formula  symmetry  system  expt.  theory  remark  result
Ca3Ag3AsP2  P3  neutral P vacancy (next to 6 Ag and 3 Ca), 27-atom cell  -  r²SCAN  -  mean outward shift of the defect site's first shell of neighbours -0.074 Å; largest shift of a host atom 0.102 Å
Hf4Se3STe4  -  2D form  -  GGA-PBE  -  mean distance to the nearest neighbour 2.706 Å; height between the outermost atoms 3.370 Å; lattice constant a 7.685 Å; mean distance from Se to its 3 nearest neighbours 2.678 Å; mean distance from S to its 3 nearest neighbours 2.535 Å
RhCo  P-6m2  (11-20) surface, 9.2 Å film  -  LDA  doubtful: it includes the strain energy of another functional's geometry  surface energy 2.94 J/m²
CoB  Pnma  (010) surface, 7.6 Å film  -  GGA-PBEsol  -  mean distance to the nearest neighbour 1.932 Å; distance between the film's outermost nuclei 6.011 Å; shortest distance between two atoms 1.803 Å
Ni2GaAs  Pmn21  (010) surface, 10.9 Å film  -  GGA-PBE  -  mean distance to the nearest neighbour 2.372 Å; distance between the film's outermost nuclei 10.33 Å; shortest distance between two atoms 2.314 Å
AgAu  P6_3/mmc, no. 194  -  Ag0.5Au0.5 (alloy, Fm-3m): formation enthalpy = -0.95 kcal/mol (solid solution)  GGA-PBE  -  formation energy -0.04 eV per atom
SrCaPCl  P4/mmm, no. 123  -  -  r²SCAN  -  formation energy -1.83 eV per atom
YSc2N3  C2/m, no. 12  oxygen on the nitrogen site (O_{N}) (site 3 of 4), 1-in-12 replacement  -  GGA-PBE  -  lattice constant a 17.04 Å; lattice constant b 3.292 Å; lattice constant c 5.696 Å; mean distance from the doped site to its 6 nearest neighbours 2.381 Å; change in volume per atom -0.356 %
LiH  Fm-3m  (001) surface, 22.1 Å film  -  PBEsol+D3(BJ)  -  ionization potential 3.86 eV
IrPtGe2  Pmn2_1, no. 31  -  -  r²SCAN+rVV10  -  volume 15.8 Å³ per atom
SnZnSe2  R3m, no. 160  2D form, 3L  -  PBE+D3  doubtful  electron affinity 6.15 eV
AlCu (10-10) surface  R-3m, no. 166  4.0 Å thick  -  GGA-PBE  -  surface energy 1.10 J/m²
Sr2CoH6 (1 1 1) surface  Fm-3m, no. 225  12.9 Å thick  -  LDA  -  theoretical band gap 0.00 eV
Ir2Cu  I4/mcm  (101) surface, 3.5 Å film  -  GGA-PBEsol  -  density of states within about 0.2 eV of the Fermi level 1.051 states/eV per atom
Pb2SeSO6  Pm  -  -  optB88-vdW  -  hole mass (harmonic mean over directions) 2.415 m_e; shear modulus (Hill average) 23.10 GPa; Young's modulus (Hill average) 61.02 GPa; highest zone-centre vibration of the computed cell 840.4 cm⁻¹; energy of mixing from PbSO3 and PbSeO3 in the P21/m structure -0.800 meV/atom; Poisson's ratio (Hill average) 0.321
YAgPb (10-10) surface  P-62m, no. 189  19.6 Å thick  -  LDA  doubtful: it includes the strain energy of another functional's geometry  surface energy 1.39 J/m²
wurtzite cadmium selenide (11-20) surface  P6_3mc, no. 186  6.4 Å thick  bulk CdSe (P63mc): band gap = 1.8 eV (0 K)  PBEsol+D3(BJ)  -  theoretical band gap 1.78 eV
PdCrSb2 (10-10) surface  P-3m1, no. 164  7.1 Å thick  -  GGA-PBEsol  -  surface energy 0.92 J/m²
silicon-I (0 0 1) surface  -  d_slab = 21.7 Å, hydrogen termination  bulk Si (Fd-3m): smallest direct gap = 3.5 eV (single crystal, approximate)  GGA-PBE  -  theoretical smallest direct gap 0.793 eV
Ga2Al3P2As3  Cm, no. 8  -  -  LDA  -  formation energy -0.47 eV per atom
Ta3Cu (1 1 1) surface  Pm-3m, no. 221  9.3 Å thick  -  PET-OMAD-S (machine-learned potential)  -  surface energy 2.40 J/m²
cadmium oxide  Fm-3m, no. 225  -  volume = 12.95 Å³/atom (diffraction)  PET-MAD-S 1.6 (machine-learned potential)  -  volume 13.0 Å³ per atom
GeSi5N8  I-4, no. 82  neutral germanium on the silicon site (Ge_{Si}) (site 2 of 2), 28-atom cell, μi = μi(pure element)  -  GGA-PBE  doubtful: it includes the strain energy of another functional's geometry  formation energy 2.32 eV
β-silicon nitride (0001) surface  P6_3/m, no. 176  7.3 Å thick  bulk Si3N4 (amorphous): band gap = 5.0 eV (298 K)  optB88-vdW  -  theoretical band gap 1.85 eV